{"compound": "K2CuIn3Se6", "space_group": "C2/c", "method": "RPBE", "remark": "it relaxed far from the starting structure", "lattice constant a [Å]": 11.887, "lattice constant b [Å]": 11.925, "lattice constant c [Å]": 22.272, "cell angle β [degrees]": 97.81}
{"compound": "perite (PbBiO2Cl)", "method": "vdW-DF3-opt2", "lattice constant a [Å]": 5.652, "lattice constant b [Å]": 12.365, "lattice constant c [Å]": 5.606, "observed": "a = 5.627, b = 12.425, c = 5.575 Å (diffraction, on the paper's own axes)"}
{"compound": "Hg3AsS4Cl", "space_group": "P63mc", "method": "r²SCANh", "lattice constant a [Å]": 7.492, "lattice constant c [Å]": 9.284, "observed": "a = 7.451, c = 9.003 Å (hexagonal)"}
{"compound": "buetschliite (K2Ca(CO3)2)", "method": "vdW-DF2", "lattice constant a [Å]": 5.463, "lattice constant c [Å]": 18.322, "observed": "a = 5.387, c = 18.16 Å (diffraction)"}
{"compound": "TaCl4", "space_group": "C2/m", "method": "BEEF-vdW", "lattice constant a [Å]": 12.520, "lattice constant b [Å]": 6.881, "lattice constant c [Å]": 8.437, "cell angle β [degrees]": 130.92, "observed": "a = 11.898, b = 6.775, c = 8.145 Å (diffraction cell quoted from ICSD 402406, on the paper's own axes)"}
{"compound": "PbVO2(SeO3)F", "space_group": "Pbca", "method": "optB86b-vdW", "lattice constant a [Å]": 8.151, "lattice constant b [Å]": 12.955, "lattice constant c [Å]": 9.830, "observed": "a = 8.147, b = 13.026, c = 9.812 Å (293 K, diffraction, on the paper's own axes)"}
{"compound": "GaSb", "method": "BLYP", "lattice constant a [Å]": 6.353, "observed": "a = 6.095 Å (diamond-like)"}
{"compound": "Lu5In3", "space_group": "P63/mcm", "method": "DFT-PBE", "lattice constant a [Å]": 8.891, "lattice constant c [Å]": 6.386}
{"compound": "sylvanite (AgAuTe4)", "method": "r²SCAN+D4", "lattice constant a [Å]": 8.947, "lattice constant b [Å]": 4.545, "lattice constant c [Å]": 10.210, "cell angle β [degrees]": 123.99, "observed": "b = 4.478 Å (X-ray structure refinement, on the paper's own axes)"}
{"compound": "Pb3Bi(PO4)3", "space_group": "Cc", "method": "HSE06+D3", "lattice constant a [Å]": 10.345, "lattice constant b [Å]": 14.601, "lattice constant c [Å]": 8.945, "cell angle β [degrees]": 125.25}
{"compound": "α-Li2IrO3", "space_group": "C2/m", "method": "LAK", "lattice constant a [Å]": 5.101, "lattice constant b [Å]": 8.991, "lattice constant c [Å]": 5.130, "cell angle β [degrees]": 108.80, "observed": "a = 5.17, b = 8.937, c = 5.123 Å (powder XRD, on the paper's own axes)"}
{"compound": "Th3Si2", "space_group": "P4/mbm", "method": "SCAN", "lattice constant a [Å]": 7.828, "lattice constant c [Å]": 4.141, "observed": "a = 7.835, c = 4.154 Å (tetragonal)"}
{"compound": "beta-brass (CuZn)", "space_group": "Pm-3m", "method": "vdW-DF3-opt2", "lattice constant a [Å]": 2.939, "observed": "a = 2.945 Å (CsCl type)"}
{"compound": "B33 HfPt", "method": "BLYP", "lattice constant a [Å]": 3.507, "lattice constant b [Å]": 10.503, "lattice constant c [Å]": 4.310}
{"compound": "cubic BaTiO3", "method": "r²SCAN+rVV10", "lattice constant a [Å]": 3.983, "observed": "a = 3.98 Å (E2_1 (perovskite type), listed as cubic, diffraction)"}
{"compound": "ReSi", "space_group": "P213", "method": "r²SCANh", "lattice constant a [Å]": 4.755, "observed": "a = 4.775 Å (FeSi type)"}